Calculated properties

Q: What does r2SCAN give for V5Ir (Cmmm)?
A: The lattice parameter along the a axis is 4.299 Å, the unit-cell edge length b is 12.51 Å, the lattice parameter c is 2.954 Å, the crystal density is 9.340 g/cm^3 and the average nearest-neighbour interatomic distance is 2.540 Å.

Measurements on unstrained In2SrO4 (Pnma) find a volume of 13.10 Å³/atom (diffraction).
Q: What does PET-MAD-S 1.6+D3(BJ) (machine-learned potential) give for calcium ferrite-type In₂SrO₄ (under biaxial strain of +0.8% in the (001) plane)?
A: The mean atomic volume is 13.3 Å^3/atom.

Task: estimate the PBEsol result for Li₂GeMoN₄ (I4̄) (under biaxial strain of +1% in the (001) plane).
Answer: mean atomic volume 11.9 Å^3/atom

Q: What does LDA give for Ga₂InPAs₂ (Cm)?
A: The formation energy per atom is -0.29 eV per atom.

Q: What does LDA give for ordered Cs₁.₅Li₁.₅P (R3̄m)?
A: The effective mass of electrons is 0.22 m_e.

Q: What does PBEsol give for SnAuPd (I4mm) (remark: without LO-TO splitting)?
A: The highest Γ-point phonon frequency is 157 cm^-1.

Task: estimate the LDA result for KRbS₅ (Cm).
Answer: mean atomic volume 26.3 Å^3/atom

Q: What does HSE06+D3 give for Zr₃S₂Se₄ (R3) (at 1.5 gigapascals) (remark: without LO-TO splitting)?
A: The highest Γ-point phonon frequency is 319 cm^-1.